Within HSE06+D3(BJ), WTaS3Se (P3m1) is found to have a cell volume per atom of 18 Å³/atom.

Within MACE-MPA-0 (machine-learned potential), Ca2SrBaO2Se2 (P3m1) is found to have a cell volume per atom of 27 Å³/atom.

ScYSi2 (Amm2) was studied in r²SCAN+SOC, where its cell volume per atom equals 20 Å³/atom.

LaScPt2Zn (I-4m2) (+1.5% biaxial strain in the (001) plane) was studied in DFT-r2SCAN, where its cell volume per atom equals 21 Å³/atom.

Within r²SCAN+D3(BJ), Sn2MgCaO6 (R3) is found to have a cell volume per atom of 12 Å³/atom.

manganese selenide (Cmc21) was studied in DFT-PBEsol, where its cell volume per atom equals 23 Å³/atom. In the lab, MnSe (P63mc) shows a volume of 24.70 Å³/atom (diffraction).

Pd5Ag4 (I4/mmm) was studied in MACE-MPA-0 (machine-learned potential), where its cell volume per atom equals 17 Å³/atom.

Ga2MnBaGe (P4/mmm) (+2.4% (100) biaxial strain) was studied in DFT-r2SCAN, where its cell volume per atom equals 22 Å³/atom.

Within r²SCAN+rVV10, BiYMn2O6 (R3) is found to have a cell volume per atom of 12 Å³/atom.

GaIn2Se3 (C2/m) was studied in r²SCAN+D3(BJ), where its cell volume per atom equals 28 Å³/atom.

Within DFT-r2SCAN, PtTeO4 (I-4) is found to have a cell volume per atom of 15 Å³/atom.

wurtzite MgTe (P63mc) (at 3 GPa) was studied in mBEEF, where its cell volume per atom equals 32 Å³/atom. As measured, MgTe (P63mc) at ambient pressure has a volume of 32.42 Å³/atom (diffraction).

Within AM05, Al2Ru4WTi (P4/mmm) is found to have a cell volume per atom of 14 Å³/atom.

NaLiH2Se2 (P1) was studied in DFT-PBEsol, where its cell volume per atom equals 20 Å³/atom.

Within DFT-r2SCAN, Sn4S5 (I4/m) (+1.2% biaxial strain in the (110) plane) is found to have a cell volume per atom of 25 Å³/atom.

Within PBEsol+D3, Ni2In-type magnesium stannide is found to have a cell volume per atom of 23 Å³/atom. As measured, Mg2Sn (Fm-3m) has a volume of 25.80 Å³/atom (diffraction).